First-principles data

According to DFT (LDA), MgBe2SeS2 [Cc] (+2.4% uniaxial strain along [001], other dimensions held) has a calculated lowest direct bandgap of 2.929 eV. According to QSGW, MgCN2 [R-3m] has a calculated lowest direct bandgap of 7.464 eV. At the DFT (LDA) level, MgGeN2 [R3m] (+3% biaxial strain in the (10-10) plane, other dimensions held) (remark: doubtful: the gap is so narrow that the bands may be crossed or inverted) shows a calculated lowest direct bandgap of 0.081 eV. In experiments on MgGeN2 (Pna21), the band gap is 4.28 eV (film, optical transmittance). At the DFT-HSE06 level, 8H-SiC (at 6 GPa) shows a calculated lowest direct bandgap of 3.855 eV. Experiment gives SiC (cubic, F-43m) at ambient pressure a smallest direct gap of 6.0 eV (300 K). According to DFT-HSE06, Nb2FePtSn2 [I-42d] (-1.5% biaxial strain in the (100) plane) has a calculated lowest direct bandgap of 1.240 eV, a strain energy Es of 8.334 meV/atom and an avg. in-plane stress (+ = tension) of -4.855 GPa. At the DFT-HSE06 level, ordered Ga0.25Al0.75P0.75As0.25 [Pmm2] shows a calculated lowest direct bandgap of 2.238 eV. At the MS1 level, KNaSnF6 [P312] (on the lattice of KNaTiF6) shows a calculated lowest direct bandgap of 6.345 eV. At the DFT-HSE06 level, K3VO4 [Imm2] shows a calculated lowest direct bandgap of 4.527 eV and an orientationally averaged effective hole mass (harmonic average) of 2.947 m_e. At the M06-2X level, BaGeAs2O8 [C2/m] shows a calculated lowest direct bandgap of 8.688 eV. At the HSEsol level, gamma′-GaSe (-1.5% biaxial strain in the (0001) plane) shows a calculated lowest direct bandgap of 2.031 eV. When unstrained GaSe (phase not stated) is measured, the smallest direct gap is 2.11 eV (77 K, at zone centre, electroreflectance). According to DFT-PBEsol, K3SeO4H [P-43m] has a calculated lowest direct bandgap of 3.221 eV. At the DFT (LDA) level, CdPbP2 [I-42d] (on the lattice of CdGeP2) shows a calculated lowest direct bandgap of 0.322 eV. At the DFT-PBEsol level, In2TiF6 [C2/m] (+4.5% shear strain between [001] and [010]) (remark: doubtful) shows a calculated lowest direct bandgap of 1.697 eV. At the DFT-HSE06 level, Al3PAs2 [P3m1] shows a calculated lowest direct bandgap of 3.036 eV. According to DFT-HSE06, TiPt2O6 [P-31m] has a calculated lowest direct bandgap of 2.375 eV. According to rMGGAC, Al3As2Sb [P3m1] (at 1 GPa) has a calculated lowest direct bandgap of 1.446 eV. According to B1WC, Pb7HgTe8 [Pmmm] has a calculated lowest direct bandgap of 1.163 eV. According to DD-r2SCANH, Li2HfCl6 [R-3] (-3% uniaxial strain along [11-20], other dimensions held) has a calculated lowest direct bandgap of 7.443 eV. According to rev-vdW-DF2, ordered In0.5Al0.5N [P3m1] (-0.75% uniaxial strain along [0001]) has a calculated lowest direct bandgap of 0.727 eV. Experiment gives In0.5Al0.5N (alloy, wurtzite, P63mc) an optical gap of 2.56 eV (film, sputtered on sapphire, degenerate n-type 10^20-10^21 cm-3, Burstein-Moss shifted). At the GW (G₀W₀@r2SCAN) level, Na3In2GaO6 [P-31m] (+2% uniaxial strain along [0001]) shows a calculated lowest direct bandgap of 4.018 eV. At the DFT-PBEsol level, Na2Be2PAs [P-6m2] shows a calculated lowest direct bandgap of 1.393 eV. According to DFT-HSE06, KTaO3 [Pm-3m] (+1.5% uniaxial strain along [110]) has a calculated lowest direct bandgap of 4.049 eV. In the lab, unstrained KTaO3 (Pm-3m) shows a smallest direct gap of 4.35 eV (single crystal, spectroscopic ellipsometry). At the DFT-HSE06 level, Al6P2AsSb3 [P3m1] (on the lattice of Ga6P2AsSb3) shows a calculated lowest direct bandgap of 1.103 eV. According to PBE0, ordered Al0.25In0.75P0.75Sb0.25 [Pm] (-1.2% uniaxial strain along [100]) has a calculated lowest direct bandgap of 1.598 eV.